MnGeO4 in #65 was studied in derived from a Pourbaix diagram (r²SCAN+U, with tabulated energies of ions and oxides), where its largest thermodynamic driving force for aqueous decomposition at pH 0 over the 1.23 to 1.8 V potential window, normalized per Mn atom equals 0.74 eV.